Computed values

zincblende zinc(II) selenide (#216), +3.6% shear strain between [110] and [001] by DFT-HSE06 => mean distance to the closest neighbouring atom 2.454 Å, shortest center-to-vertex distance in the Zn coordination polyhedron 2.454 Å, maximum distance from Zn to its first-shell neighbors 2.483 Å
Cr2PdTe6 (P-31m), at 2 GPa by DFT (LDA) => total magnetic moment per atom 0.5 μ_B/atom
PtSn4 (#68), +0.5% uniaxial strain along [100] by MS-PBEl => computed electronic band gap 0.0 eV [expt.: unstrained PtSn4 (orthorhombic PtSn4 type, Ccce): band gap 0 eV (metallic, no gap)]
Al2B6P2Sb5As (#8) by DFT-HSE06 => near-Fermi-level density of states (DOS, window half-width ≈ 0.4 eV) 0.054 states/eV per atom
Ti2CoCuAl4 (#166), -0.5% biaxial strain in the (11-20) plane by DFT-PBEsol => near-Fermi-level density of states (DOS, window half-width ≈ 0.2 eV) 0.824 states/eV per atom, E_strained − E_unstrained 0.367 meV atom⁻¹, mean in-plane stress (negative in compression) -0.863 GPa
SrPdP (P63/mmc) by WC => near-Fermi-level density of states (DOS, window half-width ≈ 0.2 eV) 0.589 states/eV per atom
orthorhombic inverse perovskite Sr3SiO, +1.2% biaxial strain in the (001) plane by DFT-r2SCAN => hole effective mass (harmonic mean over directions) 0.247 m_e, E_strained − E_unstrained 2.032 meV atom⁻¹, mean in-plane stress (negative in compression) 1.103 GPa
ordered Pb2SnSe2.5Te0.5 (#156), +3.6% shear strain between [1-100] and [11-20] by DFT-r2SCAN => computed electronic band gap 0.0 eV
CaMgPb2P4 (#40) by AM05 => near-Fermi-level density of states (DOS, window half-width ≈ 0.4 eV) 0.289 states/eV per atom
HfCo2NiSi5 (#156) by DFT-PBEsol => E_form -0.6 eV atom⁻¹
B11 TiAu (#129) by DFT (LDA) => volume 16 A^3/atom [expt.: TiAu (Pm-3m): volume 17.23 Å³/atom (diffraction)]
NaRuS2 (#164) by DFT-r2SCAN => elastic Debye temperature θD 356.0 K
Cs2SH2Br4 (#139) by DFT-PBEsol => E_form -0.7 eV atom⁻¹
FeCoNi2 (#25) by MS2 (remark: doubtful: it includes the strain energy of another functional's geometry) => E_form -0.1 eV atom⁻¹
Si9C7 (#160), at 1 GPa by r²SCAN+rVV10 (remark: doubtful) => near-Fermi-level density of states (DOS, window half-width ≈ 0.4 eV) 0.210 states/eV per atom
YbMn2Ga2 (#139) by PBEsol+SOC (remark: not the ground state; 4f moments left out) => near-Fermi-level density of states (DOS, window half-width ≈ 0.2 eV) 0.835 states/eV per atom, largest local magnetic moment (spin contribution) 2.614 Bohr magnetons, magnitude of the largest atomic orbital magnetic moment 0.011 Bohr magnetons
Zr3Ta3In2 (I4mm) by DFT-PBEsol => K0 129 GPa
3R-gallium(II) selenide, +1.5% uniaxial strain along [11-20] by HSE06+D3 => conduction-band effective mass 0.15 m_e [expt.: unstrained GaSe (phase not stated): electron mass 0.5 m_e (in the basal plane)]
K3Ca2F7 (I4/mmm) by G0W0+BSE => lowest direct exciton binding energy 1.861 eV, excitation energy of the lowest-lying bright excitonic state 8.514 eV, threshold energy for strong absorption (10 per micrometer) 8.334 eV, reflectivity R(λ = 589 nm) 2.776 %, refractive index n (λ = 589 nm) 1.400, refractive index n (λ = 193 nm) 1.493
BiNbO4 (bismuth orthoniobate) (#15) by TM (remark: doubtful: it includes the strain energy of another functional's geometry) => E_form -2.2 eV atom⁻¹
NbRe2S3Se3 (#156) by DFT-r2SCAN (remark: doubtful: it includes the strain energy of another functional's geometry) => E_form -0.5 eV atom⁻¹
Mg3RuPd2InPb2 (#38) by DFT-HSE06 => near-Fermi-level density of states (DOS, window half-width ≈ 0.2 eV) 0.394 states/eV per atom
Ta3Mn8Hg (#156) by DFT-PBEsol => mass per unit volume 12.87 g/cm^3, mean distance to the closest neighbouring atom 2.464 Å, lattice constant a 4.739 Å, unit-cell edge length c 7.845 Å, mean Hg-site bond distance (CN = 16) 2.823 Å
YPd5Al2 (#139) by BEEF-vdW => volume 16 A^3/atom